Computed values

Task: estimate the r2SCAN result for 2H-barium manganite (P63/mmc).
Answer: B0 94 GPa

Task: estimate the r2SCAN result for Na2O (Fm-3m).
Answer: mean atomic volume 14 Å3/atom
As measured, it has a volume of 14.25 Å³/atom (diffraction).

Task: estimate the r2SCAN result for Ag1 Cu1 O2 Pd1 (C2/m).
Answer: mean atomic volume 13 Å3/atom

Q: What does r2SCAN give for Cr1 O2 Sr1 (Cmcm)?
A: The shear modulus μ is 58 GPa and the Young's modulus E is 145 GPa.

Q: What does r²SCANh give for inverse spinel nickel ferrite (P4122)?
A: The ΔHf is -1.8 eV atom⁻¹.
When NiFe2O4 (Fd-3m) is measured, the formation enthalpy is -1081.1 kJ/mol.

Task: estimate the r2SCAN result for Mn3 N4 W1 (I-42m).
Answer: crystallographic density Dx 6.73 g/cm^3 and cohesive energy per atom 5.25 eV atom⁻¹

Q: What does r2SCAN give for the (100) surface of Co6AlGe (P4/mmm)?
A: The surface energy per unit area is 2.0 J m-2.

Task: estimate the r2SCAN result for N2 Sc4 Zr1 (C2/m).
Answer: ΔHf -1.2 eV atom⁻¹

Q: What does r²SCAN with spin-orbit coupling in second variation give for Co1 Mn2 Si1 (P4/nmm)?
A: The orbital magnetic moment of the most magnetic atom (r2SCAN) is 0.008 μB.

Task: estimate the r2SCAN result for Mn1 Ta1 (I41/amd).
Answer: mean atomic volume 15 Å3/atom

Q: What does r2SCAN give for LaPd6Si3 (Pnma)?
A: The ΔHf is -0.7 eV atom⁻¹.

Task: estimate the r²SCAN+rVV10 result for Al2 Mo1 Te4 (C2/m).
Answer: crystallographic density Dx 4.97 g/cm^3, signed distance to the hull of all other phases (positive above) 88 meV per atom, cohesive energy per atom 3.72 eV atom⁻¹ and DOS(EF) 0.15 per eV per atom

Task: estimate the r²SCAN+rVV10 result for molybdenum dioxide (Pbcn) (no spin).
Answer: mean atomic volume 11 Å3/atom
Measurements on MoO2 (P21/c) find a volume of 10.83 Å³/atom (diffraction).

Q: What does r2SCAN give for Au1 Ni2 Pd2 (P4/mmm)?
A: The ΔHf is 0.0 eV atom⁻¹.

Q: What does PBEsol give for C2 Co2 La1 Sc1(001) (P-4m2) (another cut, no spin)?
A: The surface energy per unit area is 2.0 J m-2.

Task: estimate the r2SCAN result for O4 Pb2 Ru1 (P42/mbc).
Answer: highest magnetic moment on any atom 1.10 μB, magnetic polarization J 0.00 T and energy change from FM to the most stable non-FM ordering -45 meV per magnetic atom

Task: estimate the HSE06+D3 result for CrRuO5 (P4/n).
Answer: mean atomic volume 11 Å3/atom

Task: estimate the r²SCAN+U+rVV10 result for LaVF7 (P21/c).
Answer: mean atomic volume 14 Å3/atom

Task: estimate the r2SCAN result for Cr2 Fe1 Te6 Ti1 (P-31m).
Answer: crystallographic density Dx 6.44 g/cm^3, signed distance to the hull of all other phases (positive above) 45 meV per atom, cohesive energy per atom 3.45 eV atom⁻¹ and DOS(EF) 0.26 per eV per atom

Q: What does r²SCAN+U give for Mn3 O10 Si2 (Pnnm)?
A: The energy gain ΔE of the spin-spiral (SS) state vs. the lowest collinear state is 0.9 meV per magnetic atom, the twist rate of the spin spiral is 303 ° per nm, the spin-spiral period is 12 angstrom and the deviation from collinearity of the nearest mutually rotated spins in the spin spiral is 84 °.

Q: What does r²SCAN+U give for Ag1 Co2 O4 (R-3m)?
A: The net magnetic moment μ is 0.0 μ_B/atom.

Q: What does r²SCAN+rVV10 give for CoRhBi (F-43m)?
A: The net magnetic moment μ is 0.7 μ_B/atom.

Task: estimate the r²SCAN+rVV10 result for body-centered cubic silver orthophosphate.
Answer: ΔHf -1.2 eV atom⁻¹
In experiments on Ag3PO4 (P-43n), the formation enthalpy is -1005 kJ/mol (298 K).

Q: What does r²SCAN+rVV10 give for cubic cesium antimonide(111) (remark: may be polar)?
A: The surface energy per unit area is 0.3 J m-2.